Computed values

trigonal SnGe3C2 in P3m1; PBEsol; density of states within about 0.2 eV of the Fermi level: 0.155 states/eV per atom
hexagonal MgZrPt in P-62m; r2SCAN; volume: 18.9 Å³/atom
cubic Ti6IrPt in Pm-3; r2SCAN; energy of formation: -0.66 eV/atom
orthorhombic WMo3VC5 in Amm2, -2% axial strain in the [001] direction; r2SCAN; longest distance from W to its first shell of neighbours: 2.186 Å; mean transverse strain: 0.484 %
tetragonal MgRh4Al3 in P4/mmm; r2SCAN; density of states within about 0.4 eV of the Fermi level: 0.182 states/eV per atom
D019 MoCo3; r2SCAN; volume: 11.4 Å³/atom; vs measured: volume = 11.69 Å³/atom (diffraction)
tetragonal FeNi5 in P4/mmm, +3% equibiaxial strain in (001), other strain components zero; EAM (force field); energy relative to the unstrained cell: 24.66 meV/atom; mean in-plane stress, positive in tension: 11.29 GPa
monoclinic K4CdZnSn2 in Cm; HSE06 (remark: doubtful: it includes the strain energy of another functional's geometry); energy relative to the C2/m order with 100% unlike pairs: -0.376 meV/atom
orthorhombic Ti5Ru6 in Immm, under biaxial strain of -2% in the (100) plane; r2SCAN; lattice constant a: 4.368 Å; lattice constant b: 5.952 Å; lattice constant c: 12.50 Å; density: 8.643 g/cm³; mean distance to the nearest neighbour: 2.546 Å; shortest distance from Ru to its first shell of neighbours: 2.517 Å
ScB3N4 in Cm; LDA (remark: doubtful: it includes the strain energy of another functional's geometry); energy of formation: -1.43 eV/atom
orthorhombic VNiAs in Pnma, +1% axial strain in the [100] direction; HSE06; computed band gap: 0.00 eV
rhombohedral CoPdGe2Si2 in R-3m; r2SCAN-L; density of states within about 0.2 eV of the Fermi level: 0.251 states/eV per atom